First-principles data

Rh₂In₂Sn [P4/mbm, tetragonal], (1 0 0) slab, 10.6 Å thick film
functional: r2SCAN+SOC
remark: doubtful: it includes the strain energy of another functional's geometry
specific surface energy: 1.23 J/m²

MgCd₃Se₂Te₂ [P3m1, trigonal], Cl substitutional on Se (site 1 of 4), 1 of 12 replaced
functional: MACE-MPA-0+D3(BJ) (machine-learned potential)
substitutional energy: 0.02 eV

Cs₂AgBi [Cmcm, orthorhombic]
functional: PBEsol+D3
volume per atom: 39.7 Å³/atom

Ca₅InSi₂ [Fmmm, orthorhombic], neutral Ca monovacancy (7-fold site), 32-atom supercell, elemental reference states
functional: HSE06
remark: doubtful: it includes the strain energy of another functional's geometry
E_f: 2.44 eV

PbHfO₃ [P2₁/m, monoclinic], (0 1 0) slab, 5.1 Å thick film
functional: HSEsol
calculated energy gap: 4.36 eV
experiment: bulk PbHfO3 (perovskite, Pbam): band gap 3.4 eV (optical measurement)

Mo₂SSe₂Te [Cm, monoclinic], isolated sheet, 4 ML
functional: mTASK
remark: doubtful
electron affinity (EA): 3.67 eV

FrRbCu₂Te₂ [Cm, monoclinic], (0 1 0) slab, 8.7 Å thick film
functional: MS-B86bl
calculated direct band gap: 1.971 eV

BaRh2In5 [Immm], (010) surface, 7.8 Å film
functional: PBEsol
specific surface energy: 0.94 J/m²